{"formula": "Ti2CF2", "sg": "P-3m1, #164", "xc": "r2SCAN+D3(BJ)", "theoretical band gap [eV]": 0.0}
{"formula": "SnGe2Se2Te(110)", "sg": "Cmc2_1, #36", "case": "11.4-Å-thick slab", "xc": "DFT-r2SCAN", "theoretical band gap [eV]": 1.0}
{"formula": "zirconium monotelluride", "sg": "P4/nmm, #129", "case": "freestanding sheet, number of layers: 2", "xc": "sX-LDA", "theoretical band gap [eV]": 0.0}
{"formula": "Ba2Sr3CaO6", "sg": "C2, #5", "xc": "DFT-PBEsol", "remark": "doubtful: two programs disagree under PBEsol", "theoretical band gap [eV]": 2.6}
{"formula": "silicon ditelluride", "sg": "Ibam, #72", "xc": "rev-vdW-DF2", "theoretical band gap [eV]": 0.0}
{"formula": "La3Pd3PtGa4", "sg": "Imm2, #44", "xc": "DFT-HSE06", "theoretical band gap [eV]": 0.0}
{"formula": "TeAsI", "sg": "P21/m", "xc": "GW (G0W0 from r2SCAN)", "theoretical band gap [eV]": 1.4}
{"formula": "Pd2NiAu(10-10)", "sg": "R-3m, #166", "case": "4.8-Å-thick slab", "xc": "DFT-HSE06", "theoretical band gap [eV]": 0.0}
{"formula": "ordered In0.8Ga0.2P", "sg": "I-4m2, #119", "xc": "HSEsol", "theoretical band gap [eV]": 1.4, "experiment": "In0.8Ga0.2P (alloy, F-43m): band gap = 1.54 eV (single crystal, 300 K, direct, absorption)"}
{"formula": "Ni3Cu5", "sg": "Fmmm, #69", "xc": "PBEsol+DMFT", "theoretical band gap [eV]": 0.0}
{"formula": "RhAsS(010)", "sg": "Pca2_1, #29", "case": "17.3-Å-thick slab", "xc": "revTPSS", "theoretical band gap [eV]": 0.3, "experiment": "bulk RhAsS (phase not stated): band gap = 1.2 eV"}
{"formula": "Hf3MnN(110)", "sg": "Cmcm, #63", "case": "12.4-Å-thick slab", "xc": "PBEsol+DMFT", "theoretical band gap [eV]": 0.0}
{"formula": "LaAlSe2", "sg": "Pmc2_1, #26", "xc": "r2SCAN0", "theoretical band gap [eV]": 1.5}
{"formula": "silver(311)", "case": "8.6-Å-thick slab", "xc": "HISS", "theoretical band gap [eV]": 0.0, "experiment": "bulk Ag (Fm-3m): band gap = 0 eV (a metal, no gap)"}
{"formula": "ordered Hf0.5Zr0.5Ga", "sg": "I-4m2, #119", "xc": "DFT-HSE06", "theoretical band gap [eV]": 0.0}
{"formula": "Ni2AlSi2Ge", "sg": "P2_1, #4", "xc": "WC", "theoretical band gap [eV]": 0.0}